Simulation summary

When TiVO<sub>4</sub> (C2/m, #12) is calculated with r2SCAN+U, the heat of formation is -2.84 eV atom⁻¹.

We ran r²SCAN on BiSc<sub>4</sub>Ti<sub>3</sub>NbO<sub>16</sub> (P-1, #2) and found that its heat of formation is -3.25 eV atom⁻¹.

When WMn<sub>4</sub>Ge<sub>4</sub> (I4/m, #87) is calculated with r²SCAN, the heat of formation is 0.06 eV atom⁻¹.

When disilicon dinitride oxide (Imm2, #44) is calculated with r²SCAN, the heat of formation is -1.80 eV atom⁻¹. As measured, Si2ON2 (Cmc21) has a formation enthalpy of -888 kJ/mol, or -1.84 eV/atom (powder, 298.15 K, Knudsen-cell mass spectrometry).